First-principles data

[PBE+U] Fe3MnO16Sb8 in C222: largest single-site spin moment (m_max) = 4.610 μ_B
[PBEsol] CrO2 in Pnma, spins antiparallel between neighbouring (010) planes: largest single-site spin moment (m_max) = 1.456 μ_B, energy referenced to the state obtained from a ferromagnetic (FM) initial guess = 211.0 meV per Cr atom
[HSE06] Nb2O8TiV in Cm, (001) plane strained biaxially by -2.4%, remaining dimensions unchanged: largest single-site spin moment (m_max) = 1.362 μ_B
[r²SCAN] FeO3Sc in R32 (remark: not the ground state): largest single-site spin moment (m_max) = 3.923 μ_B [lab value: FeO3Sc (R3c): ordered moment = 3.71 μB (for Fe, 5 K, neutron powder diffraction)]
[PBE+U] LiO6TiV2 in Cm, -0.8% biaxial strain parallel to (100): largest single-site spin moment (m_max) = 1.497 μ_B
[PBE] CoF4Li in P21/c, under uniaxial strain of +1% in the [010] direction: largest single-site spin moment (m_max) = 3.017 μ_B, elastic strain energy = 0.049 meV/atom, uniaxial stress (+ tensile, − compressive) = 0.479 GPa [lab value: CoF4Li (P21/c): ordered moment = 3.62 μB (for Co, at 2 K, by neutron diffraction, on a powder)]
[PBE] MnNbS4 in Amm2, +2.4% biaxial strain in the (100) plane, other dimensions held: largest single-site spin moment (m_max) = 2.988 μ_B
[PBE] MgMnO2 in C2/m: largest single-site spin moment (m_max) = 4.394 μ_B
[PBEsol] Ce2O6ScY in P3m1, P = 8 GPa: largest single-site spin moment (m_max) = 0.870 μ_B
[PBE] Cd3MnY10 in P63/mmc: largest single-site spin moment (m_max) = 1.200 μ_B
[PBEsol] FeGa4MnO8 in F-43m (remark: not the ground state): largest single-site spin moment (m_max) = 4.364 μ_B
[PBEsol] NaCrO2 in C2/m, at 12 GPa: largest single-site spin moment (m_max) = 2.613 μ_B
[B3LYP] monoclinic NiO4W (remark: not the ground state): largest single-site spin moment (m_max) = 1.684 μ_B [lab value: ordered moment = 2.25 μB (single crystal, for Ni, single-crystal neutron diffraction)]
[PBE] NiHfTa2O8 in P2: largest single-site spin moment (m_max) = 1.588 μ_B
[PBE+rVV10L+U] Co3Sn2S2 in R-3m: largest single-site spin moment (m_max) = 1.164 μ_B [lab value: ordered moment = 0.3 μB (rhombohedral shandite, for Co, earlier transport measurements as cited)]
[PBEsol] CaF4Mn in I4/mcm: largest single-site spin moment (m_max) = 4.553 μ_B